GeSi$_{2}$N$_{4}$ (space group Imma), -0.8% biaxial strain in the (001) plane by HSE06@PBE => theoretical smallest direct gap 3.192 eV
SrCrO$_{4}$ (space group I4$_{1}$/amd), on the lattice of CaCrO4 by DFT (PBEsol) => lowest optical phonon at the zone centre (negative if imaginary) -99.76 cm⁻¹, mean electronic relative permittivity 3.728, long-wavelength refractive index (mean over directions) 1.931, birefringence (extraordinary less ordinary index) 0.121; vs experimental value: unstrained SrCrO4 (P21/c): refractive index = 2.01
rhombohedral CsGeBr$_{3}$ (space group R3m), -2% biaxial strain in the (0001) plane by PET-OMAD-S (machine-learned potential) => volume 32.8 Å³/atom
WMoO$_{6}$ (space group P4mm), -0.8% uniaxial strain along [100] by MACE-MPA-0 (machine-learned potential) => lowest optical phonon at the zone centre (negative if imaginary) -97.06 cm⁻¹
LuScSi$_{2}$O$_{7}$ (space group C2) by DFT (PBE) => hole mass (harmonic mean over directions) 2.874 m_e
PtAg (space group P6$_{3}$/mmc) by EAM (force field) => bulk modulus 183 GPa
TaS2, sheet, +2% biaxial strain in its plane by DFT (PBE) (remark: without LO-TO splitting) => top optical phonon 353 cm-1
LiYTe$_{2}$ (space group R$\bar{3}$m) by DFT (PBEsol) => energy of formation -1.31 eV/atom
GaAl5N3As3 (space group P3m1) by PET-OMat-S (machine-learned potential) => energy of formation -0.47 eV/atom
MgCdSe$_{2}$ (space group R3m), +1% biaxial strain in the (10-10) plane by RPBE => volume 29.7 Å³/atom
HfSnS4 (space group P3m1), -1% biaxial strain in the (0001) plane by DFT (PBE) => mean electron mass 0.52 m_e
In$_{2}$S$_{3}$ (space group R$\bar{3}$m) by DFT (LDA) => volume 21.2 Å³/atom; vs experimental value: In2S3 (R-3c): volume = 21.83 Å³/atom (diffraction)
SnSi$_{3}$ (space group P3m1) by DFT (PBEsol) (remark: without LO-TO splitting) => top optical phonon 457 cm-1
GeZn2PSb (space group P4mm) by DFT (PBEsol) => density of states within about 0.2 eV of the Fermi level 0.332 states/eV per atom
WMoSe$_{4}$ (space group P$\bar{6}$m2), +1.6% biaxial strain in the (0001) plane, other dimensions held by PBE+D3(BJ) => hole mass (harmonic mean over directions) 0.816 m_e, energy relative to the unstrained cell 6.843 meV/atom, mean in-plane stress, positive in tension 3.473 GPa
YNbSe$_{2}$Te$_{2}$ (space group P$\bar{6}$m2) by SCAN (remark: doubtful) => density of states within about 0.2 eV of the Fermi level 0.880 states/eV per atom